DFT results

Q: What does r2SCAN+U give for the yttrium nickel fluoride YNi2F7 (No. 98)?
A: The average volume per atom is 10.7 Å3/atom.

Task: estimate the r²SCAN result for intermetallic MgHf (No. 164) (NSP calculation).
Answer: average volume per atom 22.6 Å3/atom

Q: What does r2SCAN+rVV10 give for the gallium tantalum telluride Ga2TaTe5 (No. 2)?
A: The average volume per atom is 30.7 Å3/atom.

Q: What does HSE06 give for the bismuth nickel oxide Bi12NiO20 (No. 197)?
A: The average volume per atom is 16.1 Å3/atom.

Q: What does r2SCAN+rVV10 give for VSI (No. 12)?
A: The average volume per atom is 24.5 Å3/atom.

Task: estimate the r²SCAN result for Ca2MoO5 (P21/c) (no spin).
Answer: average volume per atom 12.7 Å3/atom

Q: What does HSE06 give for CuMg4V2O10 (P1)?
A: The average volume per atom is 10.9 Å3/atom.

Q: What does r2SCAN+rVV10 give for tellurium trioxide (No. 148)?
A: The average volume per atom is 13.7 Å3/atom.
In experiments on TeO3 (R-3c), the volume is 11.35 Å³/atom (diffraction).

Q: What does r2SCAN+rVV10 give for the platinum scandium indium telluride Pt2ScInTe5 (No. 164)?
A: The average volume per atom is 26.3 Å3/atom.

Q: What does r²SCAN give for HfTi2Cr3Ge3 (Amm2)?
A: The average volume per atom is 15.6 Å3/atom.

Q: What does r2SCAN+U give for the copper nickel fluoride Cu2NiF8 (No. 5)?
A: The average volume per atom is 12.6 Å3/atom.

Task: estimate the r²SCAN result for the lithium strontium phosphide LiSrP (No. 216).
Answer: average volume per atom 26.4 Å3/atom